| crystal | space group | experimental value | functional | remark | energy of formation [eV/atom] |
|---|---|---|---|---|---|
| HgZn2Se3 | Imm2 | - | PET-OMAD-S+D3(BJ) (machine-learned potential) | - | -0.4 |
| Au2Ag3 | R-3m | - | r2SCAN+rVV10 | - | 0.0 |
| MgCdZnSe3 | P3m1 | - | DFT-PBEsol | - | -0.8 |
| MoSiSb | #107 | - | DFT-HSE06 | doubtful: it includes the strain energy of another functional's geometry | 0.1 |
| BaSrAlTaO₆ | #216 | - | vdW-DF-C09 | - | -3.4 |
| TiInSn | #63 | - | DFT-HSE06 | - | -0.2 |
| MgSn₃S₂Se₂ | #160 | - | DFT (LDA) | doubtful: it includes the strain energy of another functional's geometry | -0.7 |
| MnSc2S2Se2 | P1 | - | SevenNet-l3i5 (machine-learned potential) | - | -1.3 |
| NiLuZn | #189 | - | AM05 | doubtful: it includes the strain energy of another functional's geometry | -0.3 |
| IrIn2 | I4/mcm | - | DFT-PBEsol | - | -0.2 |
| NaBaAs | #129 | - | DFT-r2SCAN | - | -1.1 |
| ordered Mg₀.₇₅Cd₀.₂₅O | #25 | - | r2SCAN+D3(BJ) | doubtful: it includes the strain energy of another functional's geometry | -2.5 |
| ordered In₀.₇₅Al₀.₂₅As | #115 | - | PET-OMat-S (machine-learned potential) | - | -0.3 |
| TiPd₃ | #139 | TiPd3 (P63/mmc): formation enthalpy -260 kJ/mol | DFT-PBEsol | - | -0.6 |
| ZnCdSn₂P₃As | #1 | - | DFT-r2SCAN | - | -0.2 |
| In₆AlN₇ | #119 | - | AM05 | doubtful: it includes the strain energy of another functional's geometry | -0.2 |